Q: What does DFT-r2SCAN give for D03-ordered triiron aluminide (remark: without LO-TO splitting)?
A: The highest zone-center phonon is 355 cm⁻¹.

Experiment gives unstrained Ba2H3NO6 (P-62m) a volume of 13.09 Å³/atom (150 K, diffraction).
Q: What does WC give for Ba2H3NO6 (P-62m) (+3.6% biaxial strain in the (0001) plane)?
A: The volume is 13.4 Å³ per atom.

Q: What does DFT-PBEsol give for Ag6 In1 Si1 (P4/mmm, #123) (+0.5% biaxial strain in the (001) plane)?
A: The density of states within about 0.2 eV of the Fermi level is 0.284 states/eV per atom, the energy relative to the unstrained cell is 0.018 meV/atom and the mean in-plane stress, positive in tension is 0.452 GPa.

Q: What does DFT-r2SCAN give for Co1 Ni2 Pt1 Si4 (Pm, #6) (-2% uniaxial strain along [001])?
A: The density of states within about 0.2 eV of the Fermi level is 0.263 states/eV per atom, the energy relative to the unstrained cell is 3.287 meV/atom and the uniaxial stress, positive in tension is -4.046 GPa.

Task: estimate the DFT-PBEsol result for ordered Zr₀.₂₅Ti₀.₇₅Si₀.₇₅Ge₀.₂₅ (Pm, #6).
Answer: formation energy -0.83 eV per atom

Task: estimate the DFT-PBE result for orthorhombic TiNiSi (+2% biaxial strain in the (001) plane).
Answer: density of states within about 0.4 eV of the Fermi level 0.566 states/eV per atom

Q: What does GLLB-SC give for ordered MoS₀.₂₅Se₀.₂₅Te₁.₅ (Pm, #6) (+1% uniaxial strain along [010])?
A: The calculated band gap is 0.52 eV.

Q: What does WC give for C6 Ge1 Si5 (Cm, #8)?
A: The calculated band gap is 1.27 eV.

Task: estimate the WC result for CdMg2O3 (P3m1) (remark: doubtful: it includes the strain energy of another functional's geometry).
Answer: formation energy -2.11 eV per atom

Q: What does DFT-PBE give for Al2InN3 (Cmc21) (+3% biaxial strain in the (001) plane)?
A: The lattice constant a is 10.13 Å, the lattice constant b is 5.825 Å, the lattice constant c is 5.152 Å, the density is 4.606 g/cm³, the mean distance to the nearest neighbour is 1.975 Å and the shortest distance from N to its first shell of neighbours is 1.920 Å.

Experimentally, unstrained KLiSe (P4/nmm) has a volume of 24.62 Å³/atom (diffraction).
Task: estimate the PET-OMat-S (machine-learned potential) result for KLiSe (P4/nmm) (-0.8% uniaxial strain along [100]).
Answer: volume 24.8 Å³ per atom

Task: estimate the PBE0@PBE result for ordered Ba₀.₅Sr₀.₅ZrO₃ (P4/mmm, #123) (+1.5% biaxial strain in the (001) plane).
Answer: calculated smallest direct gap 5.996 eV

Q: What does PBE+SOC give for LiInTe₂ (lithium indium ditelluride) (Fd-3m, #227) (remark: doubtful)?
A: The density of states within about 0.4 eV of the Fermi level is 0.267 states/eV per atom.

Task: estimate the PET-OMat-S (machine-learned potential) result for double perovskite strontium magnesium molybdenum oxide (I4/m, #87) (+2.4% uniaxial strain along [100]) (remark: without LO-TO splitting).
Answer: highest zone-center phonon 769 cm⁻¹

Task: estimate the PW91 result for plattnerite (plumbic oxide) (-3% uniaxial strain along [001]).
Answer: lowest optical phonon at the zone centre (negative if imaginary) -102.0 cm⁻¹

Q: What does DFT-r2SCAN give for Br1 Cs1 I5 Rb1 Sn1 (Imm2, #44)?
A: The formation energy is -1.25 eV per atom.